{"formula": "filled skutterudite CaFe4Sb12", "xc": "HSE06+D3", "cell volume per atom [Å^3/atom]": 21.8}
{"formula": "C3Cr7", "sg": "Pnma", "xc": "SCAN", "ΔE_f [eV per atom]": 0.09, "experiment": "formation enthalpy = -149.2 kJ/mol, or -0.1546 eV/atom (298 K, adiabatic oxygen combustion calorimetry)"}
{"formula": "LaPt", "sg": "Cmcm", "xc": "r²SCAN", "cell volume per atom [Å^3/atom]": 25.3}
{"formula": "Ti5Ge3", "sg": "P63/mcm", "xc": "vdW-DF2", "cell volume per atom [Å^3/atom]": 17.2, "experiment": "volume = 16.06 Å³/atom (diffraction)"}
{"formula": "gamma-AlTi", "sg": "P4/mmm", "xc": "revPBE", "ΔE_f [eV per atom]": -0.40, "experiment": "formation enthalpy = -72.7 kJ/mol"}
{"formula": "Ni3Sn-type Al3La", "sg": "P63/mmc", "xc": "vdW-DF3-opt2", "cell volume per atom [Å^3/atom]": 22.1}
{"formula": "A15 Cr3Ga", "sg": "Pm-3n", "xc": "MS2", "ΔE_f [eV per atom]": 0.08, "experiment": "formation enthalpy = -47.2 kJ/mol (powder, 298 K, direct synthesis calorimetry)"}
{"formula": "anglesite (O4PbS)", "xc": "HSE06", "a-axis length [Å]": 8.544, "lattice parameter b [Å]": 5.494, "lattice parameter c [Å]": 7.076, "experiment": "a = 8.48 Å (synchrotron powder XRD, on the paper's own axes)"}
{"formula": "B12Ga3IK3S12Sm", "sg": "P6322", "xc": "PBE0", "cell volume per atom [Å^3/atom]": 21.2, "experiment": "volume = 21.05 Å³/atom (293 K, diffraction)"}
{"formula": "EuPO4", "sg": "P21/c", "xc": "r²SCAN+rVV10", "magnetic moment per atom [μB per atom]": 1.00}
{"formula": "MgCu2-type Al2La", "xc": "HSE06", "cell volume per atom [Å^3/atom]": 22.4}
{"formula": "2H-SnS2", "sg": "P-3m1", "xc": "vdW-DF-cx", "G_iso [GPa]": 21.9, "polycrystalline Young's modulus E [GPa]": 54.0, "isotropic Poisson ratio ν": 0.231, "elastic stiffness c11 [GPa]": 125, "elastic stiffness c12 [GPa]": 32.5, "elastic stiffness c13 [GPa]": 12.3}
{"formula": "SrBi2Nb2O9", "sg": "Cmc21", "xc": "B3LYP", "remark": "without LO-TO splitting", "highest phonon wavenumber at q = 0 (without LO–TO splitting) [cm-1]": 876}
{"formula": "face-centered cubic Ir", "xc": "vdW-DF2", "compressional wave velocity v_p [km s⁻¹]": 4.89, "transverse sound velocity v_t [km s⁻¹]": 2.86, "Θ_D [K]": 375, "experiment": "longitudinal speed of sound = 5380 m/s, or 5.38 km/s (fcc, 293 K), transverse speed of sound = 3050 m/s (fcc), Debye temperature = 420 K (low-temperature value)"}
{"formula": "BeAlSiO4(OH)", "sg": "P21/c", "xc": "HSE06+D3", "cell volume per atom [Å^3/atom]": 8.5, "experiment": "volume = 8.67 Å³/atom (diffraction)"}
{"formula": "ferroelectric NNaO2", "xc": "r²SCAN", "elastic stiffness c33 [GPa]": 73.2, "elastic stiffness c44 [GPa]": 15.3, "elastic stiffness c66 [GPa]": 10.1}
{"formula": "orthorhombic LuFeO3", "sg": "Pnma", "xc": "PBE+D3", "cell volume per atom [Å^3/atom]": 10.9, "experiment": "volume = 10.94 Å³/atom (diffraction)"}
{"formula": "phase II CsNO3", "xc": "PBE", "cell volume per atom [Å^3/atom]": 19.1, "experiment": "volume = 18.00 Å³/atom (diffraction)"}
{"formula": "B4C", "sg": "Cm", "xc": "r²SCAN+D3", "remark": "of the electrons alone, at long wavelengths", "refractive index (RI)": 2.60, "birefringence magnitude": 0.0382, "experiment": "B4C (trigonal, R-3m): refractive index = 3.231 (at 589 nm)"}
{"formula": "hexagonal YAlO3", "sg": "P63/mmc", "xc": "PBE", "ΔE_f [eV per atom]": -3.22, "experiment": "YAlO3 (perovskite, Pnma): formation enthalpy = -1813.4 kJ/mol (298 K)"}
{"formula": "EuGeK2Se5", "sg": "P21/c", "xc": "LDA", "ΔE_f [eV per atom]": -1.06}
{"formula": "GaS9SbSm4", "sg": "Aea2", "xc": "HSE06+D3", "ΔE_f [eV per atom]": -1.85}
{"formula": "HoAu2", "sg": "I4/mmm", "xc": "PBE", "ΔE_f [eV per atom]": -0.89}
{"formula": "CoGa3", "sg": "P42/mnm", "xc": "PBE", "a-axis length [Å]": 6.261, "lattice parameter c [Å]": 6.483, "experiment": "a = 6.26, c = 6.48 Å (CoGa3 type, tP16)"}